First-principles data

[r2SCAN] Sr4Ag3Sn (Pmm2), +3% biaxial strain in the (001) plane (remark: doubtful): energy relative to the unstrained cell = 8.803 meV/atom
[PBEsol] CrFe5Al4 (P4/mmm), uniaxial strain ε = +2.25% along [001]: largest spin moment on one atom = 0.708 μB, energy relative to the unstrained cell = 3.482 meV/atom, uniaxial stress, positive in tension = 4.357 GPa
[PBEsol+DMFT] PtMn (P4/mmm), (100) biaxial strain, ε = +2%: theoretical band gap = 0.00 eV; vs observed: unstrained PtMn (P4/mmm): band gap = 0 eV (metallic, no gap)
[HSE06] Ir3CuAl4 (I4/mmm), 50% unlike-species pairs, I4/mmm ordering (remark: doubtful: it includes the strain energy of another functional's geometry): formation energy = -0.93 eV/atom